Calculated properties

La$_6$Al$_2$O in Fm-3m by DFT-PBEsol → volume per atom 27.2 Å³ per atom
SOBr$_2$ in P2$_1$/m by SevenNet-l3i5+D3(BJ) (machine-learned potential) → volume per atom 27.1 Å³ per atom
AgAlF$_6$ in R-3 by r²SCAN+D3(BJ)-ATM → volume per atom 11.6 Å³ per atom
Ba$_2$SrAu in P4/mmm by AM05 → volume per atom 43.1 Å³ per atom
SnHfS$_2$Se$_2$ in P3m1 by r²SCAN+rVV10 → volume per atom 24.4 Å³ per atom
LuZnSn$_2$ in P4/nmm by DFT (r2SCAN) → volume per atom 22.2 Å³ per atom
Pt$_5$In in P-62m by DFT (LDA) → volume per atom 15.4 Å³ per atom
FrPtF6 in R-3m by HSE03 (remark: doubtful: the cell isn't fully relaxed) → volume per atom 20.5 Å³ per atom
CrMo$_3$Ru$_2$ in R-3m by DFT-PBEsol → volume per atom 14.4 Å³ per atom
TaNb$_6$Zn in Pm-3 by DFT (r2SCAN) → volume per atom 17.8 Å³ per atom
Pb$_2$Sb$_2$O$_4$BrCl in Amm2, +1.6% uniaxial deformation along [001] by DFT (r2SCAN) → volume per atom 19.8 Å³ per atom
TiPdGe in P-62m by r²SCAN+rVV10 → volume per atom 15.4 Å³ per atom; vs expt.: volume 15.52 Å³/atom (293 K, diffraction)
Ca$_2$MgPd$_2$ in C2/m by hybrid DFT (HSE06) → volume per atom 23.1 Å³ per atom
BaScAu$_2$Ga$_2$ in P-3m1 by DFT (r2SCAN) → volume per atom 23.1 Å³ per atom
rubidium hexachlorozirconate in R-3 by rVV10 → volume per atom 28.4 Å³ per atom; vs expt.: Rb2ZrCl6 (Fm-3m): volume 29.29 Å³/atom (diffraction)
CsRbSnBrCl$_3$I$_2$ in C2 by hybrid DFT (HSE06) → volume per atom 38.6 Å³ per atom